## 4H-ZnS (space group P6_3mc, #186), pressure: 7.5 GPa
DFT-LDA results
mean atomic volume: 17.2 Å³/atom
lab value: ZnS (4-layer polytype, P63mc) at ambient pressure: volume = 19.81 Å³/atom (diffraction)

## tetragonal HgF (space group I4/mmm, #139)
DFT-LDA results
mean atomic volume: 17.0 Å³/atom
lab value: volume = 18.25 Å³/atom (diffraction)

## orthorhombic Cd2Be3S3Se2 (space group Imm2, #44)
PET-OMAD-S (machine-learned potential) results
mean atomic volume: 19.0 Å³/atom

## cubic Cu3Ge (space group Pm-3m, #221)
DFT (PBEsol) results
mean atomic volume: 12.2 Å³/atom